Simulation summary

Calculations on PtS2 (Fd-3m, cubic) with PET-OMAD-S (machine-learned potential) yield a volume of 20.5 Å^3/atom. In experiments on PtS2 (P-3m1), the volume is 18.26 Å³/atom (diffraction).
With r2SCAN, we obtain for RbKAu4P2 (I-4, tetragonal) (remark: doubtful) a static dielectric constant of 17.0.